Calculated properties

Q: What does r²SCAN give for HfNbN2 (P4/mmm, tetragonal)?
A: The elastic constant C33 is 613.3 GPa, the elastic constant C44 is 109.8 GPa, the Poisson's ratio (Hill average) is 0.285, the longitudinal speed of sound in a polycrystal is 6.762 km/s, the transverse speed of sound in a polycrystal is 3.708 km/s and the elastic Debye temperature is 549.4 K.

Task: estimate the MACE-MPA-0 (machine-learned potential) result for MgFeO2 (Pmmm, orthorhombic) ((001) plane strained biaxially by +1%) (remark: doubtful).
Answer: energy relative to the unstrained cell 0.887 meV/atom and mean in-plane stress, positive in tension 1.258 GPa

Task: estimate the PBE result for TaNb2VO10 (Pm, monoclinic) (at 4.5 GPa).
Answer: mean electron mass 1.16 electron masses

Task: estimate the PET-OMAD-S+D3(BJ) (machine-learned potential) result for Sb2Te3 (R-3m, rhombohedral).
Answer: volume 29.6 Å³ per atom
In experiments on it, the volume is 31.97 Å³/atom (302 K, diffraction).

Task: estimate the optB88-vdW result for AsNbO4 (Pnna) (remark: doubtful: it includes the strain energy of another functional's geometry).
Answer: energy of formation -2.28 eV per atom

Task: estimate the MACE-MPA-0 (machine-learned potential) result for PbGe5 (P3m1).
Answer: energy of formation 0.13 eV per atom

Q: What does LDA give for Ag2PdH2 (I4/mmm, tetragonal)?
A: The density of states within about 0.2 eV of the Fermi level is 0.183 states/eV per atom.

Task: estimate the PBEsol result for SrIr2 (Fd-3m) (remark: doubtful).
Answer: volume 18.6 Å³ per atom

Q: What does r²SCAN give for KScHf2O6 (Amm2, orthorhombic) (lattice parameters set to KScTi2O6 values)?
A: The hole mass (harmonic mean over directions) is 1.580 m_e.

Q: What does MACE-MPA-0 (machine-learned potential) give for Cs2RbF3 (I4/mmm, tetragonal) ((110) plane strained biaxially by +2.4%)?
A: The energy relative to the unstrained cell is 4.033 meV/atom and the mean in-plane stress, positive in tension is 0.951 GPa.

Task: estimate the PBEsol result for CdMnSe2 (Cm, monoclinic) (uniaxially strained by +1.5% along [001]) (remark: doubtful).
Answer: hole mass (harmonic mean over directions) 0.654 m_e

Task: estimate the PET-OMat-S (machine-learned potential) result for IrNi4Si10 (Immm).
Answer: shear modulus (Hill average) 41.01 GPa, Young's modulus (Hill average) 113.2 GPa, Poisson's ratio (Hill average) 0.381, longitudinal speed of sound in a polycrystal 6.115 km/s, transverse speed of sound in a polycrystal 2.684 km/s and elastic Debye temperature 376.4 K

Task: estimate the PBE+U result for Sr2YCr3O8 (P4/mmm, tetragonal).
Answer: volume 12.8 Å³ per atom

Task: estimate the r²SCAN result for Ni3SiO5 (P4/nmm, tetragonal).
Answer: net moment 0.00 μB per atom

Q: What does CHGNet 0.3.0 (machine-learned potential) give for a freestanding sheet of WNbTe4 (biaxial in-plane strain ε = +4%)?
A: The energy relative to the unstrained cell is -8.680 meV/atom and the mean in-plane stress, positive in tension is 0.372 N/m.

Task: estimate the PBE result for chalcostibite-type CuSbSe2 ((001) plane strained biaxially by -1.5%).
Answer: mean electron mass 0.48 electron masses